Calculated properties

BiMgBaF (space group No. 129), S_F defect, 1 in 8
functional: hybrid DFT (HSE06)
computed widest gap near the Fermi level: 1.335 eV
computed gap between filled and empty levels: 0.000 eV
largest spin moment on one atom: 0.114 μB
experiment: undoped BiMgBaF (LaOAgS-type (1111) tetragonal, P4/nmm): band gap 0.9 eV (powder, diffuse reflectance)

Au2BaSiS3Se (space group No. 1)
functional: rev-vdW-DF2
computed widest gap near the Fermi level: 0.954 eV
computed gap between filled and empty levels: 0.954 eV

ordered Cd0.375Zn0.625S0.625Se0.375 (space group No. 6), Hg_Zn defect (site 3 of 5), 1 in 10
functional: PBE0-1/3
computed widest gap near the Fermi level: 3.225 eV
computed gap between filled and empty levels: 3.225 eV

SrTiF5 (space group C2/c)
functional: r2SCANh
computed widest gap near the Fermi level: 4.348 eV
computed gap between filled and empty levels: 2.529 eV
largest spin moment on one atom: 0.765 μB

KCN4HO5 (space group Cc), neutral N vacancy (site 3 of 4), 24-atom cell
functional: DFT (PBEsol)
computed widest gap near the Fermi level: 1.816 eV
computed gap between filled and empty levels: 0.951 eV

InCdSbSe (space group No. 160), Zn_Cd defect, 1 in 7
functional: PBE0
computed widest gap near the Fermi level: 1.139 eV
computed gap between filled and empty levels: 1.139 eV

ordered Cd0.2Hg0.4Zn0.4Se (space group No. 8), Mn_Zn defect (site 1 of 2), 1 in 6
functional: hybrid DFT (HSE06)
computed widest gap near the Fermi level: 0.801 eV
computed gap between filled and empty levels: 0.801 eV
net spin moment of the cell: 5 μB
largest spin moment on one atom: 4.558 μB

ordered Ga1.5Al0.5NP (space group No. 38)
functional: hybrid DFT (HSE06)
computed widest gap near the Fermi level: 0.393 eV
computed gap between filled and empty levels: 0.393 eV

Bi4Sb2Se3Te6 (space group No. 156), neutral V_Bi defect (site 1 of 4), 45-atom cell
functional: DD-RSH-CAM
computed widest gap near the Fermi level: 0.339 eV
computed gap between filled and empty levels: 0.000 eV

Sr3SiO5 (space group No. 140)
functional: CAM-B3LYP
computed widest gap near the Fermi level: 8.766 eV
computed gap between filled and empty levels: 8.766 eV

Mg2RuFeO6 (space group R3), neutral Ru-on-Fe antisite, 40-atom cell
functional: hybrid DFT (HSE06)
remark: doubtful
computed widest gap near the Fermi level: 0.790 eV
computed gap between filled and empty levels: 0.790 eV
net spin moment of the cell: 4 μB
largest spin moment on one atom: 4.135 μB

Cs2SiH6 (space group No. 225), neutral H_i defect, 36-atom cell
functional: HISS
computed widest gap near the Fermi level: 2.708 eV
computed gap between filled and empty levels: 0.903 eV
net spin moment of the cell: 1 μB
largest spin moment on one atom: 0.046 μB

Ga2Al5P7 (space group R3m), Se substituting for P (site 5 of 7), 1 in 21
functional: DD-r2SCANH
computed widest gap near the Fermi level: 1.853 eV
computed gap between filled and empty levels: 0.000 eV

ordered PbS0.2Se0.6Te0.2 (space group No. 107), neutral H_i defect, 30-atom cell
functional: hybrid DFT (HSE06)
computed widest gap near the Fermi level: 0.838 eV
computed gap between filled and empty levels: 0.000 eV

TlRbBr3 (space group No. 148), Zn_Tl defect (site 1 of 2), 1 in 6
functional: hybrid DFT (HSE06)
computed widest gap near the Fermi level: 1.565 eV
computed gap between filled and empty levels: 0.000 eV

ordered InP0.125As0.875 (space group No. 8), Sb_As defect (site 4 of 7), 1 in 21
functional: hybrid DFT (HSE06)
computed widest gap near the Fermi level: 0.363 eV
computed gap between filled and empty levels: 0.363 eV

Cs2NaMnH6 (space group P-3m1)
functional: N12-SX
remark: doubtful
computed widest gap near the Fermi level: 2.927 eV

ordered GaAs0.625Sb0.375 (space group No. 25), Te_As defect (site 1 of 4), 1 in 10
functional: hybrid DFT (HSE06)
computed widest gap near the Fermi level: 0.486 eV
computed gap between filled and empty levels: 0.000 eV

Pb3Cd3S5Se (space group P1), neutral S-on-Pb antisite (site 1 of 3), 24-atom cell
functional: hybrid DFT (HSE06)
computed widest gap near the Fermi level: 1.489 eV
computed gap between filled and empty levels: 1.489 eV

AlGaInSb3 (space group No. 156), neutral F_i defect, 36-atom cell
functional: hybrid DFT (HSE06)
computed widest gap near the Fermi level: 0.369 eV
computed gap between filled and empty levels: 0.000 eV

HgCd5S3Se3 (space group No. 156), neutral Cd_i defect, 36-atom cell
functional: HSE06@PBE
computed widest gap near the Fermi level: 1.369 eV
computed gap between filled and empty levels: 1.369 eV

orthorhombic MgSiN2 (space group No. 33), F_N defect (site 2 of 2), 1 in 16
functional: mTASK
computed widest gap near the Fermi level: 4.299 eV
computed gap between filled and empty levels: 4.299 eV
experiment: undoped MgSiN2 (wurtzite-type superstructure, orthorhombic, Pna21): band gap 5.6 eV (powder, X-ray absorption and emission spectroscopy)

ordered Cd0.75Hg0.25S0.75Te0.25 (space group No. 25), P_S defect (site 2 of 3), 1 in 12
functional: DD-RSH-CAM
remark: doubtful: the k-mesh, or the interpolation on it, may be too coarse
computed widest gap near the Fermi level: 0.426 eV
net spin moment of the cell: 1 μB
largest spin moment on one atom: 0.165 μB

B20 RuSi, Pd_Si defect, 12.5% Pd
functional: ωB97X
remark: doubtful
computed widest gap near the Fermi level: 3.783 eV
computed gap between filled and empty levels: 3.783 eV
experiment: undoped RuSi (P213): band gap 0.31 eV (activated resistivity)

MgCd2SeTe2 (space group C2), neutral Mg vacancy, 24-atom cell
functional: MS0
computed widest gap near the Fermi level: 0.852 eV
computed gap between filled and empty levels: 0.000 eV

ordered Sn0.5Ge0.5O2 (space group No. 65), Ga_Ge defect, 1 in 8
functional: hybrid DFT (HSE06)
computed widest gap near the Fermi level: 2.925 eV
computed gap between filled and empty levels: 0.000 eV

In2S3 (space group No. 167)
functional: rSCAN
computed widest gap near the Fermi level: 1.043 eV
computed gap between filled and empty levels: 1.043 eV
experiment: In2S3 (I41/amd): band gap 2.12 eV (powder, optical characterisation)

La2W2O9 (space group P-1), Hf substituting for La (site 2 of 2), 1 in 4
functional: r2SCANh
computed widest gap near the Fermi level: 3.258 eV
computed gap between filled and empty levels: 1.216 eV
net spin moment of the cell: 1 μB
largest spin moment on one atom: 0.660 μB

LaFBrI (space group R3m), S substituting for I, 1 in 7
functional: HSE06+D3(BJ)
computed widest gap near the Fermi level: 2.878 eV
computed gap between filled and empty levels: 1.088 eV
net spin moment of the cell: 1 μB
largest spin moment on one atom: 0.745 μB

Cd2GeAs4 (space group Pnma), Zn substituting for Cd, 1 in 8
functional: hybrid DFT (HSE06)
computed widest gap near the Fermi level: 0.732 eV
computed gap between filled and empty levels: 0.732 eV

BaPdTe (space group P63/mmc)
functional: hybrid DFT (HSE06)
computed widest gap near the Fermi level: 0.648 eV
computed gap between filled and empty levels: 0.648 eV

In2SeS (space group P63mc), neutral S interstitial, 48-atom cell
functional: HISS
computed widest gap near the Fermi level: 1.799 eV
computed gap between filled and empty levels: 1.799 eV